Simulation summary

| Crystal | Symmetry | System | Method | Remark | Result | measured |
|---|---|---|---|---|---|---|
| tetragonal strontium acetylide | #139 | - | BLYP | - | formation energy -0.20 eV per atom | formation enthalpy = -75 kJ/mol, or -0.259 eV/atom (298 K) |
| orthorhombic Ba$_2$InSbSe$_5$ | #36 | based on the r²SCAN-rVV10 crystal structure | CAM-B3LYP | - | theoretical band gap 3.82 eV | optical gap = 1.92 eV (at an unstated temperature) |
| brownmillerite dicalcium ferrite | - | - | PBE | - | spin moment of Fe 3.48 μB | ordered moment = 4.5 μB (for Fe, 4.2 K) |
| Ru<sub>2</sub>USi<sub>2</sub> | I4/mmm | - | BEEF-vdW | - | volume 16.7 Å³ per atom | volume = 16.37 Å³/atom (diffraction) |
| hcp elemental magnesium | #194 | - | B3LYP | the same as without the splitting, since it has no polar mode | highest phonon at Γ with LO-TO splitting 244 cm⁻¹ | - |
| Cs2CO3 | P21/c | - | PBE | - | lattice constant a 6.258 Å; lattice constant b 10.595 Å; lattice constant c 8.265 Å; cell angle β 93.40 degrees | - |
| MoPt2-type VPt$_2$ | - | - | r2SCAN+rVV10 | - | cohesive energy 6.34 eV per atom | - |
| fluorite-type cobalt disilicide | - | - | LDA | - | lattice constant a 5.274 Å | a = 5.36 Å (fluorite, 298 K) |
| braunite (Mn$_7$SiO$_{12}$) | - | - | r2SCAN+D4 | - | volume 10.4 Å³ per atom | volume = 10.33 Å³/atom (diffraction) |
| zabuyelite (dilithium carbonate) | - | - | PET-OMATPES (a learned potential that was trained on r2SCAN), at its own relaxed structure and not DFT's | - | formation energy -2.01 eV per atom | formation enthalpy = -1215.5 kJ/mol (monoclinic, 298 K) |
| monoclinic Rb$_5$Li$_6$B$_{11}$O$_{22}$ | #5 | - | revPBE | - | formation energy -2.23 eV per atom | - |
| CaC2-type potassium hyperoxide | - | - | LDA | - | theoretical band gap 0.00 eV | - |
| orthorhombic lithium gallium diselenide | #33 | - | r2SCANh | - | lattice constant a 6.865 Å; lattice constant b 8.268 Å; lattice constant c 6.581 Å | a = 6.832, b = 8.237, c = 6.535 Å (diffraction, on the paper's own axes) |
| burnt lime | - | geometry optimized with r2SCAN | B3LYP | - | theoretical band gap 5.67 eV | band gap = 6.9 eV (direct, from optical data) |
| marcasite iron ditelluride | #58 | - | B3LYP | - | theoretical least direct gap 2.20 eV | - |
| monoclinic K$_2$EuGeSe$_5$ | #14 | - | LAK | - | formation energy -1.15 eV per atom | - |
| tetragonal vanadyl molybdate | #85 | structure optimized with r2SCAN+rVV10+U | r2SCAN+DMFT on the frontier bands at 600 K, paramagnetic | - | theoretical band gap 1.60 eV | band gap = 1.6 eV (photoacoustic spectroscopy) |
| In | I4/mmm | - | optB88-vdW | - | volume 27.6 Å³ per atom | volume = 25.49 Å³/atom (diffraction) |
| tetragonal cadmium silicon diphosphide | #122 | - | r2SCAN+D3 | - | elastic constant C33 112 GPa; elastic constant C44 58.3 GPa; elastic constant C66 54.8 GPa | - |
| TlCl | Pm-3m | - | PBE | too near zero to be told from an imaginary frequency | TO phonon at Γ 17.9 cm⁻¹ | zone-centre TO phonon = 63 cm⁻¹ (infrared reflectivity oscillator fit) |
| cubic perovskite strontium metagermanate | - | - | MS2 | - | elastic constant C33 311 GPa; elastic constant C44 159 GPa; elastic constant C66 159 GPa | - |
| mullite-type BiMn$_2$O$_5$ | - | - | HSE06 | - | isotropic shear modulus 74.5 GPa; isotropic Young's modulus 190 GPa; isotropic Poisson's ratio 0.274; elastic constant C11 153 GPa; elastic constant C12 104 GPa; elastic constant C13 75.7 GPa | - |
| enargite-type copper(I) tetrathiophosphate | - | - | r2SCAN | - | volume 17.1 Å³ per atom | volume = 17.52 Å³/atom (diffraction) |
| tetragonal GdAg$_2$ | #139 | - | PET-OMATPES (a learned potential that was trained on r2SCAN), at its own relaxed structure and not DFT's | - | formation energy -0.26 eV per atom | - |